crystal & symmetry & case & functional & remark & result & expt. \\
\hline
Zn(CN)(NH$_{2}$) & Pmc2$_{1}$ & - & the Bethe-Salpeter equation (on r2SCAN's bands) & - & binding energy of the lowest singlet exciton by the Bethe-Salpeter equation 0.905 eV; height of the first bright exciton above the lowest singlet 0.000 meV; separation of the lowest singlet from the first that isn't dark 0.000 meV; total oscillator strength of the first bright exciton 0.57 per nm³; best-polarised oscillator strength of the first bright exciton 1.7 per nm³; height of the lowest singlet exciton above the lowest triplet 76.6 meV & - \\
WNiP$_{2}$ & P6$_{3}$/mmc & element: Ni & r2SCAN, harmonic & - & root-mean-square displacement of Ni along one axis at 298 K by r2SCAN 0.07 Å & - \\
Li$_{2}$CrCl$_{6}$ & P312 & - & r2SCAN+rVV10 & - & net magnetic moment 0.2 μB per atom & - \\
Ba$_{5}$Nb$_{2}$Pd$_{4}$ & P4/mmm & wavelength: 633, thickness: 10 & PBEsol, from the optical spectrum & - & plasma energy of the free electrons 2.36 eV & - \\
paraelectric lithium metaniobate & R$\bar{3}$c & - & HSE06 hybrid DFT & - & net magnetic moment 0.0 μB per atom & - \\
Ti$_{6}$CuGe & Pm$\bar{3}$ & - & r2SCAN meta-GGA & - & density 5.63 g/cm³; energy above competing phases 39 meV/atom; cohesive energy 4.74 eV/atom; states at Fermi level 0.59 per eV per atom & - \\
LaSe$_{2}$ (lanthanum diselenide) & P4/nmm & - & r2SCAN+rVV10 & - & density 6.43 g/cm³; energy above competing phases 35 meV/atom; cohesive energy 5.22 eV/atom; states at Fermi level 0.15 per eV per atom & - \\
α-lithium boronitride & - & - & r2SCAN meta-GGA & - & formation energy -1.0 eV per atom & formation enthalpy = -534.5 kJ/mol (high-temperature oxide melt drop solution calorimetry) \\
BaAl$_{2}$Si$_{2}$ & Cmcm & - & r2SCAN meta-GGA & - & density 3.43 g/cm³; energy above competing phases 65 meV/atom; cohesive energy 4.02 eV/atom; states at Fermi level 0.15 per eV per atom & - \\
Al2O3 & Pna21 & - & DFT (PBEsol) & - & volume 9 Å³ per atom & volume = 8.97 Å³/atom (diffraction) \\
NaZr$_{2}$CS$_{2}$ & P$\bar{3}$m1 & - & DFT (PBEsol) & - & phonon-limited resistivity at 300 K along the best direction 19.72 μΩ cm; ratio of the highest to the lowest resistivity by direction 22.11; phonon-limited resistivity at 77 K by Ziman's formula 2.67 μΩ cm; rise of the phonon-limited resistivity with temperature at 300 K 0.43 % per K; Drude lifetime of the electrons at 300 K 12.1 fs; plasma energy in PBEsol 3.74 eV & - \\
KCu$_{8}$Se$_{2}$ & Cmmm & - & DFT (PBEsol) & - & net magnetic moment 0.0 μB per atom & - \\
Hf$_{2}$SbTe & P$\bar{6}$m2 & - & linear response in PBEsol & - & electron-phonon coupling λ 0.48 & - \\
SrP$_{3}$ & C2/m & - & r2SCAN meta-GGA & - & volume 22 Å³ per atom & - \\
In$_{2}$(CN$_{2}$)$_{3}$ & C2/m & - & r2SCAN+rVV10 & - & volume 14 Å³ per atom & - \\
PdH (palladium monohydride) & R3m & - & r2SCAN meta-GGA & - & bulk modulus 125 GPa; shear modulus 19 GPa; Young's modulus 55 GPa & PdH (Fm-3m): bulk modulus = 187 GPa (polycrystal, X-ray diffraction in a diamond anvil cell) \\
Na$_{2}$SnCl$_{4}$ & Cmmm & - & r2SCAN+rVV10 & - & formation energy -1.7 eV per atom & - \\
Li2UO4 & C2/m & temperature: 300 & r2SCAN meta-GGA & - & lattice thermal conductivity in its best direction at 300 K by the Boltzmann equation in r2SCAN 24.52 W/(m K); lattice thermal conductivity in r2SCAN at 300 K in the worst direction 6.04 W/(m K); ratio of the lattice thermal conductivity in r2SCAN at 300 K in the best direction to that in the worst 4.1; mean lattice thermal conductivity with one isotope of each element at 300 K by the Boltzmann equation in r2SCAN 13.11 W/(m K); mean width of the phonons, as a share of their frequency, in r2SCAN at 300 K 2.3 %; share of the heat-carrying phonons' scattering that is by four-phonon collisions at 300 K by the Boltzmann equation in r2SCAN 8 % & - \\
Ga$_{2}$S$_{3}$ (digallium trisulfide) & Imm2 & - & HSE06 hybrid DFT & - & calculated band gap 2.6 eV & Ga2S3 (Cc): band gap = 2.8 eV \\
Y3Ni2Ru4Sn5 & Immm & - & r2SCAN meta-GGA & - & Fermi velocity 2.61 10⁵ m/s & - \\
CuPt-ordered InGaP2 & R3m & - & HSE06 hybrid DFT & - & calculated least direct gap 1.49 eV; density 4.45 g/cm³; energy above competing phases 40 meV/atom & band gap = 1.8 eV (CuPt-ordered, 298 K, spontaneously ordered sample, approximate value) \\
double perovskite Ba$_{2}$YBiO$_{6}$ & - & - & r2SCAN meta-GGA & - & density 6.97 g/cm³; energy above competing phases 7 meV/atom; cohesive energy 5.42 eV/atom & - \\
Li$_{2}$BaGeO$_{4}$ & I$\bar{4}$2m & - & r2SCAN meta-GGA & - & mean electron effective mass 0.48 electron masses & - \\
NiGe$_{2}$ (nickel digermanide) & Cmce & - & r2SCAN, for the best-conducting or the mean polarisation & above a zero of ε1 at 1.54 eV that is too damped to count & energy of the lowest plasmon for the best-conducting or the mean polarisation 18.43 eV & - \\